Calculated properties

Calculations on tetragonal Ti3NbRu2 (#123) (fixed Ti3NbCo2 cell) with HSE06 yield a bulk modulus K of 253 GPa. As measured, unstrained SrC2 (I4/mmm) has a highest zone-centre phonon of 1850 cm⁻¹ (powder). With PET-OMAD-S (machine-learned potential), we obtain for SrC2 (P-1) (on the lattice of CaC2) (remark: without LO-TO splitting) a maximum zone-center phonon frequency (no LO-TO splitting) of 1922 cm-1. In experiments on unstrained PdCoO2 (delafossite, R-3m), the band gap is 0 eV (metallic, no gap). With HSE12s, we obtain for delafossite PdCoO2 (#166) (+4.5% [1-100]/[0001] shear strain) a calculated band gap E_g of 0.00 eV. Calculations on Pd5Au (P4/mmm) with PBEsol yield an elastic constant C33 of 232.4 GPa, an elastic constant C44 of 78.16 GPa, a polycrystalline Poisson's ratio ν (Hill average) of 0.383, a polycrystalline P-wave velocity of 4.454 km s⁻¹, a polycrystalline transverse sound velocity of 1.938 km s⁻¹ and a Debye temperature Θ_D from the average sound velocity of 264.7 K. With r2SCAN, we obtain for rhombohedral RuPt2AgAu4 (#166) a calculated band gap E_g of 0.00 eV. Calculations on cubic LaAu4Ag (#216) with LDA yield a calculated band gap E_g of 0.00 eV. With PBEsol, we obtain for tetragonal Pt2Al (#139) a ρ of 16.04 g/cc, an average distance from each atom to its closest neighbor of 2.584 Å, a cell parameter a of 2.835 Å, a unit-cell parameter c of 10.75 Å and a ⟨d_NN⟩ (Pt site, 12-fold coordination) of 2.777 Å. With HSE06, we obtain for L12 TiPt3 (#221) (remark: doubtful) an average DOS within approximately ±0.2 eV of the Fermi level of 0.180 states/eV per atom and an average electron speed at the Fermi level of 4.260 10⁵ m/s. With r2SCAN, we obtain for In5GaSe8 (I-4) a formation energy of -0.59 eV/atom. Calculations on orthorhombic CrAsSiO (#59) (spin-parallel state) with PBEsol yield a calculated band gap E_g of 0.00 eV. Calculations on tetragonal Cs2Cd2PBi (#99) with r2SCAN yield a formation energy of -0.41 eV/atom. Calculations on Li4NCl (R-3m) (+1.5% biaxial strain in the (10-10) plane) with WC yield a calculated band gap E_g of 1.65 eV.